Compound	Space group	Case	Theory	Remark	Result	measured
Au₃Se₂	P4̄2₁m	-	AM05	-	density of states within about 0.2 eV of the Fermi level 0.715 states/eV per atom	-
Na₃CuCl₄	P4̄3m	-	GGA-PBE	-	mean electron effective mass 0.43 electron masses	-
Sn₂WMoS₈	Pmm2	-4.5% biaxial (100) strain at constant perpendicular cell length	rev-vdW-DF2	-	density of states within about 0.4 eV of the Fermi level 0.346 states/eV per atom	-
Co₂FeAl	Fm3̄m	+1% uniaxial deformation along [001]	EAM (force field)	-	energy relative to the unstrained cell 0.382 meV/atom; uniaxial stress, positive in tension 0.997 GPa	-
SiGe	Amm2	+1.2% biaxial strain in the (100) plane	Tersoff (force field)	-	lowest optical phonon at the zone centre (negative if imaginary) 126.0 cm⁻¹	-
TaGe₂	P6₂22	-	MS2	-	density of states within about 0.2 eV of the Fermi level 0.383 states/eV per atom	-
ZrGeSiO6	P2	-	rSCAN	doubtful: it includes the strain energy of another functional's geometry	formation energy -2.68 eV per atom	-
chalcopyrite CuGaSe₂	-	-	LDA	-	volume 21.1 Å³ per atom	volume 21.76 Å³/atom (293 K, diffraction)
NiSc	Pm3̄m	(001)-plane biaxial strain: -1.5%	r²SCAN	-	mean Fermi velocity 6.478 10⁵ m/s; mean in-plane stress, positive in tension -3.066 GPa	-
Ge₂SeTe	-	atomically thin sheet	rev-vdW-DF2	-	lattice constant a 4.089 Å; lattice constant b 4.286 Å; height between the outermost atoms 8.765 Å	-
In₃GaTe₂Se₂	P3m1	(0001)-plane biaxial strain: +0.5%	optB88-vdW	doubtful: the gap is so narrow that the bands may be crossed or inverted	calculated smallest direct gap 0.055 eV	-
cubic PbZrO₃	Pm3̄m	-	GGA-PBE	-	volume 14.8 Å³ per atom	PbZrO3 (Pbam): volume 14.25 Å³/atom (300 K, diffraction)
NbV₃S₄Se₄	P3m1	in the unit cell of NbMo₃S₄Se₄	PBE+D3(BJ)	-	density of states within about 0.4 eV of the Fermi level 0.500 states/eV per atom; spin polarisation near the Fermi level -10.30 %; largest spin moment on one atom 0.828 μB	-
TaHf₃N₄	R3̄m	under 1.5 GPa pressure	GGA-PBEsol	-	volume 11.1 Å³ per atom	-
VMn₃O₈	R3̄m	+0.75% uniaxial deformation along [112̄0]	PBE+D3(BJ)	-	density of states within about 0.4 eV of the Fermi level 0.307 states/eV per atom; largest spin moment on one atom 2.893 μB; energy relative to the unstrained cell 0.475 meV/atom; uniaxial stress, positive in tension 2.196 GPa	-
KInH₂O₂	Amm2	-	rev-vdW-DF2	-	formation energy -1.09 eV per atom	-